Calculated properties

HfGeO4 (hafnium germanate) in P-4m2 was studied in PBEsol+U, where its electron band mass equals 0.24 mₑ.
Within GGA-PBE, a sheet of BiSb3SeTe5 (remark: doubtful) is found to have an E_vac − E_CBM of 4.24 eV.
Within WC, Ga2AlSb3 in P3m1 is found to have a calculated Eg^dir of 0.186 eV.
WMoS2Se2 in P-6m2 (biaxially strained by +3% in the (0001) plane, cell otherwise fixed) was studied in HSE06@PBE, where its calculated bandgap energy equals 0.62 eV. Experiment gives WMoS2Se2 (alloy, P63/mmc) an optical gap of 1.74 eV (nanostructure, UV-Vis absorbance).
Within GGA-PBE, ordered Ga0.5Al0.5N in P3m1 (biaxially strained by -1.5% in the (0001) plane) is found to have an ε⊥ (normal to the (0001) plane) of 0.716 %.
AsI3 (arsenic triiodide) in R-3 (ε_[1-100] = +0.8%, uniaxial) was studied in r2SCAN+D3(BJ), where its mean atomic volume equals 38.8 A^3/atom. In experiments on unstrained AsI3 (R-3), the volume is 40.19 Å³/atom (diffraction).
Within RPBE, BePb3S3Se in R3m is found to have a formation energy of -0.40 eV atom⁻¹.
Within rigid-ion Morse (force field), MgZn2O3 in P-3m1 (biaxially strained by +1.5% in the (0001) plane) is found to have a mean atomic volume of 9.4 A^3/atom.
Ni2RuGe in Fm-3m was studied in GGA-PBE, where its D_calc equals 9.642 g/cm3, its average nearest-neighbor distance ⟨dNN⟩ equals 2.534 Å, its cell parameter a equals 5.853 Å and its average distance from the Ru site to its 8 nearest neighbors equals 2.534 Å.
33R-silicon carbide (ε_[1-100] = +1%, uniaxial) was studied in PET-MAD-S 1.6+D3(BJ) (machine-learned potential), where its mean atomic volume equals 10.3 A^3/atom. Experimentally, unstrained SiC (P3m1) has a volume of 10.34 Å³/atom (diffraction).
Within GGA-PBE, tetrataenite (NiFe) is found to have a polycrystalline longitudinal sound velocity of 6.122 km/s, a polycrystalline shear wave velocity of 3.216 km/s and a θD^el of 476.8 K. Measurements on NiFe (alloy, Fm-3m) find a Debye temperature of 419 K (from elastic constants, from low-temperature single-crystal elastic constants).
GaAl6P7 in R3m (constrained to the GaAl6As7 lattice) was studied in GGA-PBEsol, where its electron band mass equals 0.13 mₑ.